Computed values

GeSnO4 in #14 by PBE => atomic volume 11.1 Å^3/atom
L10 NiCu by WC+SOC (remark: doubtful: the average over energy may be far from the value at the Fermi level itself, and can even change the other way) => density of electronic states g(E) within roughly 0.2 eV on either side of the Fermi level 1.404 states/eV per atom
awaruite (Ni3Fe), ε_biax = +1% in the (001) plane by EAM (force field) => atomic volume 11.2 Å^3/atom; vs lab value: unstrained Ni3Fe (Pm-3m): volume 11.14 Å³/atom (diffraction)
HgZnSe2 in #156, P3m1 ordering, 12% unlike pairs by PET-MAD-S 1.6 (machine-learned potential) => heat of formation -0.53 eV/atom
aluminium trifluoride in #221, geometry optimized from trigonal R32 by GW (G0W0@PBEsol) => calculated direct band gap 13.06 eV; vs lab value: AlF3 (R-3c): band gap 11.0 eV (approximate value)
Cu4As2Se in #187 by revTPSS (remark: doubtful: it includes the strain energy of another functional's geometry) => heat of formation 0.33 eV/atom
Mo2S3Te in #156, ε_biax = -4.5% in the (0001) plane by HSE06@PBE => calculated direct band gap 1.504 eV
Ga3AlAs3P in Pm by RPBE+D3 => calculated bandgap energy 1.07 eV